DFT results

Calculations on ZnFe2Ti3 (space group P4/mmm) with SevenNet-l3i5 (machine-learned potential) (remark: without LO-TO splitting) yield a highest Γ-point phonon frequency of 280 cm^-1.
With r2SCAN meta-GGA, we obtain for Sn4CdTe5 (space group I4/mmm) a lattice constant a of 4.472 Å, a unit-cell edge length c of 31.43 Å, a density ρ of 6.474 g/cm^3 and an average nearest-neighbour interatomic distance of 3.104 Å.
Calculations on Rh2RuTi (space group P4/mmm) with LAK yield a volume per atom of 14.6 A^3/atom.
Calculations on Ni2Ta (space group P6/mmm) with r2SCAN meta-GGA yield a ΔHf of -0.14 eV/atom.
With HISS, we obtain for Ge9C (space group R3m) a volume per atom of 20.3 A^3/atom.
With TASK, we obtain for AgGaSe2O8 (space group C2/m) a CBM effective mass of 0.50 m_0.
With SevenNet-l3i5 (machine-learned potential), we obtain for AgRh2MgB (space group P4/mmm) a ΔHf of -0.22 eV/atom.
With r²SCAN+rVV10, we obtain for GaRuLa2Sb (space group P4/mmm) a computed electronic band gap of 0.00 eV.
With HSE06 hybrid DFT, we obtain for AgPdNi3 (space group C2/c) a D(E) averaged from about 0.4 eV below to about 0.4 eV above EF of 0.269 states/eV per atom, a spin polarisation near the Fermi level of -16.01 % and a largest on-site spin moment of 1.058 Bohr magnetons.
With DFT (PBEsol), we obtain for Al5NbTi2 (space group Pmm2) a minimum optical phonon frequency ω_min at the Γ point (imaginary modes negative) of 166.1 cm^-1, an electron-phonon interaction constant lambda of 0.284 and an electron mean free path (EMFP) at 300 K of 8.118 nm.
Calculations on TaRu2Co (space group P4/mmm) with DFT (PBEsol) yield an elastic stiffness constant C13 of 241.9 GPa, an elastic stiffness constant C33 of 405.8 GPa, an elastic stiffness constant C44 of 194.5 GPa, an unscreened plasma energy averaged over polarisation directions of 6.569 eV, an in-plane Drude plasma frequency of 6.588 eV and a ħω_p,c of 6.531 eV.
With DFT (PBEsol), we obtain for Ba3SrNb2O9 (space group P-3m1) (-3% biaxial strain in the (10-10) plane) a volume per atom of 14.9 A^3/atom. In the lab, unstrained Ba3SrNb2O9 (P63/mmc) shows a volume of 16.33 Å³/atom (diffraction).
Calculations on PdTe2 (space group P-3m1) (-0.75% uniaxial strain along [0001]) with HSE06 hybrid DFT yield a volume per atom of 24.3 A^3/atom. When unstrained PdTe2 (P-3m1) is measured, the volume is 23.90 Å³/atom (113 K, diffraction).
With HSE06 hybrid DFT, we obtain for AlV3Nb2 (space group R-3m) ((11-20)-plane biaxial strain: +1.2%) a volume per atom of 15.1 A^3/atom.
With DFT (PBEsol), we obtain for rutile VO2 (space group P42/mnm) (pressurized to 5 GPa) a volume per atom of 9.4 A^3/atom. Experiment gives VO2 (P42/mnm) at ambient pressure a volume of 9.77 Å³/atom (diffraction).
With DFT (PBEsol), we obtain for Zn3HgCdS5 (space group R3m) a directionally averaged hole effective mass (harmonic mean) of 0.372 m_0, a G_VRH of 24.72 GPa, a VRH-averaged elastic modulus E of 66.27 GPa, an elastic stiffness constant C11 of 99.30 GPa and an elastic stiffness constant C12 of 52.47 GPa.